First-principles data

Formula  Symmetry  Case  Theory  Result  experimental value
InGeP  P63mc  -1.5% (11-20) biaxial strain  LDA  D(E) averaged from about 0.2 eV below to about 0.2 eV above E_F 0.409 states/eV per atom  -
palladium(II) selenide (PdSe)  Fm-3m  -  vdW-DF3-opt2  calculated band gap 0.00 eV  PdSe (B34, P42/m): band gap 0.2 eV (polycrystal, thermal gap, n-type)
C4H12P10S8  P-1  -  r2SCAN+D3(BJ)  cell volume per atom 16.4 Å³ per atom  -
MnFePtNi  Pmmm  +0.75% biaxial strain in the (001) plane  GGA-PBEsol  cell volume per atom 12.3 Å³ per atom  -
Pd2CoIn  P4/mmm  -  r²SCAN  B_0 149 GPa  -
Ta2SnO6  C2/m  -0.8% (001) biaxial strain  GGA-PBEsol  cell volume per atom 14.3 Å³ per atom  unstrained Ta2SnO6 (Cc): volume 12.85 Å³/atom (diffraction)
CsHgBr3  Pm-3m  -  optB86b-vdW  D(E) averaged from about 0.2 eV below to about 0.2 eV above E_F 0.186 states/eV per atom  -
TiVMoGa4  I-4m2  -  r²SCAN  enthalpy of formation -0.30 eV atom⁻¹  -